Computed values

1. willemite-II silicon nitride: rSCAN (remark: doubtful: it includes the strain energy of another functional's geometry) enthalpy of formation -1.1 eV atom⁻¹; vs expt.: Si3N4 (P63): formation enthalpy -828 kJ/mol (powder, 298.15 K, fluorine combustion calorimetry)
2. Bi3Te2Se in #156, (0001) plane strained biaxially by -2.4%, remaining dimensions unchanged: PBEsol+D3 calculated smallest direct gap 0.291 eV
3. Ni3Fe in #12: revPBE calculated E_g 0.0 eV
4. TiCoNiSi6 in #156: DFT (LDA) (remark: doubtful: it includes the strain energy of another functional's geometry) enthalpy of formation -0.5 eV atom⁻¹
5. HfZrTiSiO8 in #3, (100)-plane biaxial strain: -1%: DFT-r2SCAN mean atomic volume 12 Å³ per atom
6. GdNiSn in #62: PBE+U magnetic moment per atom 0.0 μB per atom
7. magnesium dichloride in #136, (001)-plane biaxial strain: -2%: DFT-PBE lowest zone-center optical phonon frequency (negative if imaginary) 30.81 cm^-1, mean electronic dielectric constant ε_∞ 3.003, orientationally averaged refractive index in the long-wavelength limit 1.733, n_e − n_o 0.011; vs expt.: unstrained MgCl2 (hexagonal, R-3m): refractive index 1.67 (at 589 nm, higher of two listed values)
8. aluminium niobate in #65, (001)-plane biaxial strain: -1%: DFT-PBE mean atomic volume 10 Å³ per atom
9. W2Mo in #69, -1.5% axial strain in the [100] direction: DFT-PBEsol D(E) averaged from about 0.2 eV below to about 0.2 eV above E_F 0.529 states/eV per atom
10. Ba2SnTiO6 in Fm-3m, -2% uniaxial strain along [001]: MACE-MPA-0 (machine-learned potential) mean atomic volume 14 Å³ per atom
11. Ba3Ga3Si2VO14 in #150: DFT-PBE (remark: doubtful) hole effective mass (harmonic mean over directions) 2.863 mₑ
12. La2RuAlO6 in P4/mmm: DFT-PBE D(E) averaged from about 0.2 eV below to about 0.2 eV above E_F 0.296 states/eV per atom, spin polarisation near the Fermi level -23.88 %
13. GaAl2As3 in #156, (0001) plane strained biaxially by +2.4%, remaining dimensions unchanged: DFT-r2SCAN (remark: without LO-TO splitting) maximum zone-center phonon frequency (no LO-TO splitting) 364 cm^-1
14. zinc-blende ZnS, +0.5% axial strain in the [110] direction: PBE+D3(BJ) mean atomic volume 19 Å³ per atom; vs expt.: unstrained ZnS (F-43m): volume 20.51 Å³/atom (diffraction)
15. Sr2HfSnO6 in Fm-3m: DFT-r2SCAN enthalpy of formation -3.1 eV atom⁻¹
16. fluorite-type PtAl2 in Fm-3m: EAM (force field) elastic tensor component C11 132.6 GPa, elastic tensor component C12 112.3 GPa, elastic tensor component C44 -21.94 GPa
17. CsBaI3 in #62, at the lattice parameters of CsPbI3: PBE0@PBE calculated smallest direct gap 4.834 eV
18. GdScO3 in Pnma: PBE+U magnetic moment per atom 1.4 μB per atom
19. ScBN2 in R3m: SevenNet-l3i5 (machine-learned potential) mean atomic volume 10 Å³ per atom
20. CdPbO3 in #155: DFT-PBEsol enthalpy of formation -1.0 eV atom⁻¹
21. Y2PdCdSn4 in #123: DFT-PBE (remark: doubtful: it includes the strain energy of another functional's geometry) enthalpy of formation -0.5 eV atom⁻¹
22. TaNb2PO10 in Pm: DFT-PBEsol enthalpy of formation -2.4 eV atom⁻¹
23. simple cubic silicon: DFT (LDA) mean atomic volume 16 Å³ per atom; vs expt.: Si (Fd-3m): volume 20.02 Å³/atom (298 K, diffraction)
24. baddeleyite-type titania in #14, (001)-plane biaxial strain: +1.6%: GLLB-SC (remark: doubtful) conduction-band effective mass 2.27 mₑ; vs expt.: unstrained TiO2 (anatase, I41/amd): electron mass 1 m_e (smallest effective mass, slightly oxygen-deficient)
25. Zr3AlN in #63, (001)-plane biaxial strain: -1.5%: DFT-PBE calculated E_g 0.0 eV
26. GeScSbTe4, 2D sheet: DFT (LDA) (remark: doubtful) IP 5.2 eV
27. WO3 in Pm-3m, +2.4% uniaxial strain along [111]: DFT-r2SCAN mean atomic volume 14 Å³ per atom; vs expt.: unstrained WO3 (P21/c): volume 13.24 Å³/atom (diffraction)
28. dicalcium germanide in #225: DFT-r2SCAN crystallographic density D_x 2.750 g/cm³, mean nearest-neighbour distance 3.106 Å, cell parameter a 7.172 Å, ⟨d_NN⟩ (Ca site, 4-fold coordination) 3.106 Å
29. GaVC2 in #156: PET-OMat-S (machine-learned potential) isotropic shear modulus μ (Hill approximation) 51.76 GPa, VRH-averaged elastic modulus E 139.8 GPa, elastic tensor component C11 255.7 GPa, elastic tensor component C12 142.4 GPa, elastic tensor component C13 98.77 GPa, elastic tensor component C33 222.4 GPa
30. CuCoOSe in #160: DFT-r2SCAN hole effective mass (harmonic mean over directions) 1.765 mₑ
31. palladium: DFT-PBE D(E) averaged from about 0.2 eV below to about 0.2 eV above E_F 2.242 states/eV per atom, Fermi-surface average of v_F 2.753 10⁵ m/s, intraband plasma frequency ω_p (isotropic average) 7.040 eV, direction-averaged ρλ 4.331 10⁻¹⁶ Ω m²; vs expt.: plasma energy 5.5 eV
32. VSn2NbS8 in #10: DFT (LDA) (remark: doubtful: it includes the strain energy of another functional's geometry) enthalpy of formation -0.7 eV atom⁻¹